Computed values

According to r2SCAN+rVV10, AgAl(AsO₄)F (space group C2/c) has a density of 5.35 g/cm³, an energy above competing phases of -6 meV/atom and a cohesive energy of 4.82 eV/atom. At the r2SCAN+rVV10 level, Os₃AsP₅ (space group Pmn2₁) shows a net magnetic moment of 0.00 μB per atom. At the DD-RSH-CAM with spin-orbit coupling level, CsKAgTeBr (space group Cmc2₁) shows a calculated excess of the least direct gap over the band gap by DD-RSH-CAM of 0.00 eV. At the r2SCAN+rVV10 level, ordered Sn₀.₅Si₀.₅Se₂ (space group I-4) shows a volume of 28.3 Å³ per atom. According to r2SCAN+rVV10, against HSE06's band edges, interstitial H in PbTiI6 (space group P-3m1) has a defect's donor level, below the conduction-band bottom of 1.10 eV, a defect's acceptor level, above the valence-band top of 1.38 eV and a defect's deepest level, from the nearer band edge of 1.10 eV. At the r2SCAN+rVV10 level, MgZn₂Cl₆ (space group P-31m) shows a shear modulus of 14 GPa and a Young's modulus of 35 GPa. According to r²SCAN, MoGaGe (space group Fdd2) has a shear modulus of 105 GPa and a Young's modulus of 262 GPa. According to an estimate of Ce³⁺'s light (r2SCAN+U ΔSCF and a learned potential's force constants, scaled to measurement), Rb₂NaYH₆ (space group Fm-3m) has an estimated energy of Ce³⁺'s 5d-4f emission of 1.91 eV. At the HSE06 level, KBe₄P₃ (space group R-3m) shows a calculated band gap of 1.32 eV. At the r²SCAN level, MgZr (space group P4/nmm) shows a volume of 22.8 Å³ per atom. At the r²SCAN level, ordered Ga₀.₅Al₁.₅Te₃ (space group P-1) shows a shear modulus of 7 GPa and a Young's modulus of 18 GPa. At the r2SCAN+rVV10 level, Hf₈Hg₃B₄Bi₅ (space group P-6m2) shows a formation energy of -0.46 eV per atom. At the HSE06 level, BiCuW2O8 (space group P2/c) shows a calculated band gap of 2.35 eV. Experiment gives BiCuW2O8 (P1) a band gap of 1.8 eV (powder, UV-visible absorption). According to r²SCAN, Ba₆Os₂ON₆ (space group R-3) has a shear modulus of 27 GPa and a Young's modulus of 70 GPa. At the r2SCAN+rVV10 level, silicon sesquioxide (Si₂O₃) (space group R-3) shows a density of 2.27 g/cm³, an energy above competing phases of 194 meV/atom and a cohesive energy of 6.19 eV/atom. According to r2SCAN+rVV10, Bi₃SbS₆ (space group Pc) has a formation energy of -0.42 eV per atom. According to r2SCAN+rVV10, K5Pd7Sc5Te19 (space group P3m1) has a volume of 27.8 Å³ per atom. According to r²SCAN, MgPd5Si (space group P4/mmm) has a formation energy of -0.60 eV per atom. At the r2SCAN+rVV10 level, Be₃CrO₆ (space group P-42₁m) shows a density of 3.24 g/cm³, an energy above competing phases of 68 meV/atom and a cohesive energy of 5.68 eV/atom. At the r2SCAN+rVV10 level, TlZr₂AsSe₂ (space group R3m) shows a bulk modulus of 67 GPa. According to r2SCAN+rVV10, Cs₃B₃Te₂Se₄ (space group C2/c) has a formation energy of -0.66 eV per atom. At the HSE06 level, ZrTe2O8 (space group P2/c) shows a calculated band gap of 4.34 eV. According to r²SCAN, FeRu₂OsGeSi₃ (space group P2₁) has a shear modulus of 104 GPa and a Young's modulus of 268 GPa. According to r²SCAN, Sr₃Ir₈Ge₇Si (space group P4mm) has a bulk modulus of 102 GPa. According to r²SCAN, the (121) surface plane of TiMnCo (space group Imma) has a surface energy of 2.31 J/m². At the HSE06 level, magnesium hafnate (MgHfO₃) (space group R-3) shows a formation energy of -3.25 eV per atom. According to r2SCAN+U, Ti₄VO₈ (space group P1) has a net magnetic moment of 0.00 μB per atom. At the r²SCAN level, Ba4CoTa2NbO12 (space group R-3m) shows a shear modulus of 74 GPa and a Young's modulus of 191 GPa. At the r²SCAN level, Sc₂SnO₂ (space group I4/mmm) shows a net magnetic moment of 0.00 μB per atom. At the HSE06 level, a neutral oxygen vacancy in hexagonal zinc metatitanate shows a change of the net moment by a vacancy of 0.00 μB. At the r²SCAN level, the (112) surface of MnRhGe (space group Pnma) shows a work function of 4.59 eV. According to r²SCAN, the (001) surface of Mn2Si (space group P4/nmm) (slab: large) has an adsorption energy of H by r2SCAN of -0.60 eV, an adsorption energy of Cl by r2SCAN of -1.59 eV and an adsorption energy of H less that of Cl by r2SCAN of 0.99 eV.